| crystal | symmetry | functional | remark | result | experimental value |
|---|---|---|---|---|---|
| MgCr2O4 | Fd-3m | HSE06 | - | calculated Eg 4.7 eV | MgCr2O4 (Fd-3m): optical gap = 1.95 eV (nanostructure, diffuse reflectance) |
| cubic ZrNi4Ir | F-43m, No. 216 | r2SCAN | - | wavelength of the dip in reflectivity 420 nm; dip reflectance 50 % | - |
| SrAgVO4 | P21/m | r2SCAN | elastically unstable | theoretical density 4.91 g cm⁻³ | - |
| monoclinic CoNi2 | C2/m, No. 12 | r2SCAN | - | saturation magnetization 1.20 T; Fermi-level spin polarization -73 % | - |
| tetragonal Pd9SnBi2 | P4/mmm, No. 123 | r2SCAN | - | C_abs/V of a small sphere in water (400–700 nm) 13 μm²/μm³; C_abs/V of a small sphere in water (700–1350 nm) 3.2 μm²/μm³ | - |
| TiTaPd4 | P4/mmm | r2SCAN | metallic, and in good metals electrons carry most of the heat | B/G 3.13; longitudinal sound velocity 4.95 km/s; transverse sound velocity 2.34 km/s; mean acoustic wave velocity 2.64 km/s; θD 315 K; minimum lattice thermal conductivity κ_min 0.86 W/m-K | - |
| monoclinic Mg2InAlF8 | C2/m, No. 12 | r2SCAN + spin-orbit coupling | - | spin splitting ΔEVB 0.00 meV; valence-band spin-splitting coefficient α 0.00 eV Å; conduction-electron spin splitting 0.00 meV; spin-splitting coefficient α for conduction electrons 0.00 eV Å | - |
| monoclinic Ac2AlVO6 | C2/m, No. 12 | r2SCAN+U | - | Bader volume averaged over Al sites 3.1 Å^3; Bader volume averaged over Ac sites 19.4 Å^3; Bader volume averaged over V sites 7.5 Å^3; Bader volume averaged over O sites 11.9 Å^3 | - |
| tetragonal EuPb2Bi | P4/mmm, No. 123 | r2SCAN+rVV10 | - | principal component of the electric field gradient at the europium site 3.44 ×10²¹ V/m²; (Vxx − Vyy)/Vzz at the Eu site 0.00; unsigned quadrupole coupling constant (QCC) of Eu 75.1 MHz; highest-frequency Eu NQR line 22.5 MHz; principal component of the electric field gradient at the lead site 33.2 ×10²¹ V/m²; (Vxx − Vyy)/Vzz at the Pb site 0.62 | - |
| Hf4RuIr3 | I4/mmm | r2SCAN | - | imaginary dielectric function ε2 (interband only) at 3 eV 12; imaginary dielectric function ε2 (interband only) at 5 eV 13 | - |
| Mn22CoC6 | Fm-3m | r2SCAN | - | magnetic moment per atom 0.0 μ_B/atom | - |
| tetragonal CrCuGa2 | P4/mmm, No. 123 | r2SCAN | - | maximum spin moment within an atomic sphere 3.04 μ_B | - |
| orthorhombic Ag2SnTe2S | Cmc2_1, No. 36 | r2SCAN+rVV10 | - | elastic stiffness constant C11 57.8 GPa; elastic stiffness constant C12 40.9 GPa; elastic stiffness constant C13 35.4 GPa; elastic stiffness constant C22 63.4 GPa; elastic stiffness constant C23 33.3 GPa; elastic stiffness constant C33 77.5 GPa | - |
| cubic LiAgTe | F-43m, No. 216 | r2SCAN | - | me* (DOS) 0.14 m₀; NC (300 K) 1.3e+18 cm⁻³; gap to the next-higher conduction band 2.61 eV; effective mass of a hole (m*h) 0.49 m₀; DOS effective mass m*_DOS (holes) 1.5 m₀; effective density of states for holes at T = 300 K 4.6e+19 cm⁻³ | - |
| Tl9SmTe6 | I4/m | r2SCAN+rVV10 | - | n(Te 5p) per atom summed over filled states 4.4; occupied Te 5p band center relative to the valence band maximum -1.96 eV | - |
| SrNiIrCu | R3m | r2SCAN | - | spectral reflectance R(λ) at 450 nm 52 %; spectral reflectance R(λ) at 550 nm 52 %; spectral reflectance R(λ) at 633 nm 48 %; spectral reflectance R(λ) at 650 nm 47 % | - |
| tetragonal RbTl(SH)2 | I4/m, No. 87 | r2SCAN shifted to the HSE06 gap | - | refractive index n (λ → ∞) 2.15; ε_inf 4.63; n(589 nm) 2.28; long-wavelength birefringence 0.043; refractive-index anisotropy at 589 nm 0.040; V-number 11 | - |
| Y4SbTe3 | Cmmm | r2SCAN+rVV10 | - | hyperbolic spectral bandwidth Δ(ħω) 0.00 eV; mean imaginary part of the interband dielectric function from 800 to 2500 nm 3.9 | - |
| WMoTeSe3 | P3m1 | r2SCAN+rVV10 | - | bulk modulus 49 GPa | - |
| monoclinic Sr5Ag2F12 | C2/m, No. 12 | r2SCAN | - | principal component of the electric field gradient at the silver site -5.02 ×10²¹ V/m²; (Vxx − Vyy)/Vzz at the Ag site 0.99 | - |
| rhombohedral Y4AgBiS8 | R3m, No. 160 | r2SCAN+rVV10 | - | dNN(Ag–S) 2.55 angstrom; dNN(Y–S) 2.60 angstrom; dNN(Bi–S) 2.71 angstrom | - |
| cubic MoFe4Ir | F-43m, No. 216 | r2SCAN | - | density of states at the Fermi energy 0.76 per eV per atom | - |
| monoclinic Y8Zn2In | C2/m, No. 12 | r2SCAN | - | real relative permittivity (n² − k²) at 633 nm -1.7; imaginary part of the dielectric function at 633 nm 20 | - |
| orthorhombic Ni3IrZn4 | Pmmm, No. 47 | r2SCAN | - | hyperbolic spectral bandwidth Δ(ħω) 0.00 eV; mean imaginary part of the interband dielectric function from 800 to 2500 nm 32 | - |